Computed values

With HSE, we obtain for HfZrTa2V4Ge4 in I4mm a volume per atom of 15.7 Å^3/atom. Calculations on monoclinic TaBiSrBaO6 in Cm, No. 8 with LC-ωPBE+SOC yield a volume per atom of 15.3 Å^3/atom. With r²SCAN, we obtain for monoclinic RhNaCs2I4Br2 in C2/m, No. 12 a volume per atom of 39.8 Å^3/atom. With r2SCAN+D3(BJ)-ATM, we obtain for orthorhombic HfSr2O4 in Pbam, No. 55 (-3% equibiaxial strain in (001)) a volume per atom of 14.1 Å^3/atom. With GGA-PBEsol, we obtain for orthorhombic Zn2Mg2S3Te in Amm2, No. 38 (2 GPa) a volume per atom of 22.3 Å^3/atom. With HSE, we obtain for rhombohedral Si5CGe4 in R3m, No. 160 a volume per atom of 19.1 Å^3/atom. Calculations on Ta3Mn in Cmmm with AM05 yield a volume per atom of 15.9 Å^3/atom. With rev-vdW-DF2, we obtain for hexagonal Sn2Al3RuSc3 in P-62m, No. 189 a volume per atom of 19.5 Å^3/atom. Calculations on cubic Mn2MoSi in Fm-3m, No. 225 with GGA-PBEsol yield a volume per atom of 11.7 Å^3/atom. With PET-OMAD-S (machine-learned potential), we obtain for cubic BiAgSrBa in F-43m, No. 216 a volume per atom of 33.5 Å^3/atom. Calculations on monoclinic ZrGaInZnN4 in Pm, No. 6 with r²SCAN yield a volume per atom of 13.6 Å^3/atom. With HSE, we obtain for monoclinic Pb2KCsO3 in C2, No. 5 a volume per atom of 25.3 Å^3/atom. Calculations on tetragonal NiTaTi2 in P4/mmm, No. 123 with GGA-PBEsol (remark: doubtful: it relaxed to a cell whose proportions differ from the given one's by over 8%) yield a volume per atom of 15.1 Å^3/atom. Calculations on orthorhombic SiH3Br (bromosilane) in Cmc2_1, No. 36 (4 GPa) with LDA yield a volume per atom of 12.3 Å^3/atom. With r²SCAN, we obtain for L12-ordered Pt3Co a volume per atom of 14.5 Å^3/atom. In experiments on it, the volume is 14.06 Å³/atom (diffraction). With HISS, we obtain for VMn2 in I4/mmm a volume per atom of 11.2 Å^3/atom.